First-principles data

In experiments on CrI2 (Cmc21), the volume is 33.43 Å³/atom (diffraction). r2SCAN+rVV10 predicts that CrI2 [C2/m] has a volume of 33 Å³ per atom.
DFT (PBEsol) gives Ge9As2Te9 [Cm] a volume of 26 Å³ per atom.
DFT (r2SCAN) predicts that Mo3ReSi8 [P4/mmm] has a formation energy of -0.4 eV per atom.
DFT (r2SCAN) predicts that Bi2OSe2 [Pnma] has a density of 7.99 g/cm³, an energy above competing phases of 27 meV/atom and a cohesive energy of 3.20 eV/atom.
r2SCAN+rVV10 gives KNi3ZnAs3 [Cmcm] (spin polarisation off) a volume of 17 Å³ per atom.
r2SCAN+U predicts that double perovskite Nd2CoMnO6 (remark: 4f moments left out) has a magnetic moment of 0.6 μB per atom.
Measurements on LiCaBO3 (Pbca) find a volume of 10.30 Å³/atom (diffraction). DFT (r2SCAN) gives LiCaBO3 [P-1] a volume of 11 Å³ per atom.
r2SCANh predicts that RbLuW2O8 [Pccm] has a magnetic moment of 0.0 μB per atom.
r2SCAN+rVV10 predicts that P2O5 [P21] has a theoretical least direct gap of 6.04 eV.
r2SCAN+U gives CdFeF4 [C2/c] a formation energy of -2.5 eV per atom.
r2SCAN+U+rVV10 gives NiHPO4·3H2O [P1] (remark: the magnetic order is undecided) a largest atomic moment of 1.74 μB, a magnetisation of 0.18 T and a lead of parallel spins over the best other order of 0.0 meV per magnetic atom.
DFT (r2SCAN) predicts that Ag2NiCl6 [C2/m] has a formation energy of -0.6 eV per atom.
In experiments on Ba3Er4O9 (R3), the volume is 16.76 Å³/atom (diffraction). hybrid DFT (HSE06) gives Ba3Er4O9 [R32] a volume of 17 Å³ per atom.
r2SCAN+U+rVV10 gives TlCrCl3 [C2/c] a density of 4.79 g/cm³ and an energy above competing phases of -11 meV/atom.
In the lab, Li3AlH6 (R-3) shows a density of 1.02 g/cm³. DFT (r2SCAN) gives Li3AlH6 [R-3] a density of 1.03 g/cm³ and a cohesive energy of 2.57 eV/atom.
DFT (PBE) gives HfGa2 [I4_1/amd] a shear modulus of 63 GPa and a Young's modulus of 157 GPa.
DFT (r2SCAN) predicts that Sr2CuSbO6 [P-1] has a density of 6.21 g/cm³, an energy above competing phases of 56 meV/atom and a cohesive energy of 4.76 eV/atom.
r2SCAN+rVV10 predicts that Cs3Sc2Cl9 [R3m] has a magnetic moment of 0.0 μB per atom.
DFT (r2SCAN) gives NbAsO4 [Pna21] a magnetic moment of 0.0 μB per atom.
r2SCAN+rVV10 gives ordered HgI0.5Br1.5 [P2_1] a bulk modulus of 11 GPa.
DFT (r2SCAN) predicts that LaLuMgHfO6 [P2_1] has a volume of 12 Å³ per atom.
DFT (r2SCAN) predicts that LuThNbO6 [Imm2] has a formation energy of -3.5 eV per atom.
DFT (PBE) gives NdSeCl [Pnma] a formation energy of -2.1 eV per atom.
DFT (r2SCAN) gives ScPt2Sn2 [P-3m1] a volume of 21 Å³ per atom.
DFT (r2SCAN) predicts that MgCr2Te4 [Fd-3m] has a magnetic moment of 0.9 μB per atom.
DFT (r2SCAN) gives Sc2Al3F15 [P-6m2] a volume of 18 Å³ per atom.
DFT (PBE) gives Nb5Si3C Nowotny phase a density of 6.98 g/cm³, an energy above competing phases of -32 meV/atom, a cohesive energy of 6.96 eV/atom and a states at Fermi level of 0.50 per eV per atom.
r2SCAN+rVV10 predicts that KAuH2 [I4/mcm] has a volume of 16 Å³ per atom.
r2SCAN+D4 predicts that PNH2F2 [P21/c] has a magnetic moment of 0.0 μB per atom.
an optimally tuned hybrid with spin-orbit coupling gives Na2BaSi2O6 [P21] a theoretical band gap of 8.1 eV.
r2SCAN+U predicts that Ba3Ni2O4(PO4)2 [R-3m] has a volume of 14 Å³ per atom.
DFT (r2SCAN) predicts that Th4Pa3Re3 [P63mc] has a volume of 26 Å³ per atom.